Simulation summary

At the AM05 level, MgAgAs-type ScAuSn shows a mean atomic volume of 22.0 A^3/atom. In the lab, it shows a volume of 22.04 Å³/atom (diffraction).

According to r²SCAN, Y₂ZnIn [#225] ((110) in-plane biaxial strain of +1.5%) has a mean atomic volume of 25.2 A^3/atom.

At the rigid-ion Morse (force field) level, MgNiO₂ [#47] (-4.5% strain along the [001] axis, no transverse cell relaxation) shows a highest zone-center phonon frequency of the computed cell of 762.6 cm^-1, an E(ε) − E(0) of 23.43 meV atom⁻¹ and a uniaxial normal stress (compression negative) of -19.84 GPa.

According to TPSS, Mg₄GeSe₅ [#87] ((001) in-plane biaxial strain of +0.5%) has an E(ε) − E(0) of 0.113 meV atom⁻¹ and a ⟨σ_∥⟩ (tension positive) of 0.726 GPa.

According to OFR2, NiAs-type scandium monotelluride ((112̄0) in-plane biaxial strain of -2%) has a DOS within ~0.2 eV of E_F of 0.769 states/eV per atom, an E(ε) − E(0) of 7.707 meV atom⁻¹ and a ⟨σ_∥⟩ (tension positive) of -2.369 GPa.

According to optPBE-vdW, HfCuCd [#129] has a formation enthalpy of 0.16 eV per atom.

According to r²SCAN, Nb2Ni [P63/mmc] has a density of 8.714 g/cc, an average nearest-neighbor distance of 2.618 Å, an a of 4.524 Å, a lattice parameter c of 5.257 Å and a mean distance d_avg of the 8 nearest atoms from the Ni site of 2.733 Å.

At the GGA-PBEsol level, LiInSn₂O₆ [#146] shows a formation enthalpy of -1.74 eV per atom.

According to LDA, AlB2-type MgB2 [P6/mmm] has a min. optical phonon freq. at Γ (imag. as negative) of 347.4 cm^-1.

At the r²SCAN level, Cu₃AsTe₄ [#121] (remark: metallic, and in good metals electrons carry most of the heat; the lattice part leaves out scattering by electrons, so may be too high) shows a min. optical phonon freq. at Γ (imag. as negative) of 56.99 cm^-1, a lattice thermal conductivity at 300 K, averaged over x, y and z of 6.330 W/(m K), a κ_L (⊥ c, 300 K) of 6.696 W/(m K), a c-axis component of the lattice thermal conductivity tensor at 300 K of 5.597 W/(m K) and a direction-averaged lattice contribution to the thermal conductivity at 300 K with every element isotopically pure of 6.433 W/(m K). In experiments on Cu3AsTe4 (phase not stated), the thermal conductivity is 5.9 W/(m K) (300 K).

According to optB88-vdW, CdAsP [C2] has a theoretical bandgap energy of 0.48 eV.

At the PET-OMat-S (machine-learned potential) level, Sn₃Ge₂Si [#156] shows a bulk modulus B_0 of 47 GPa.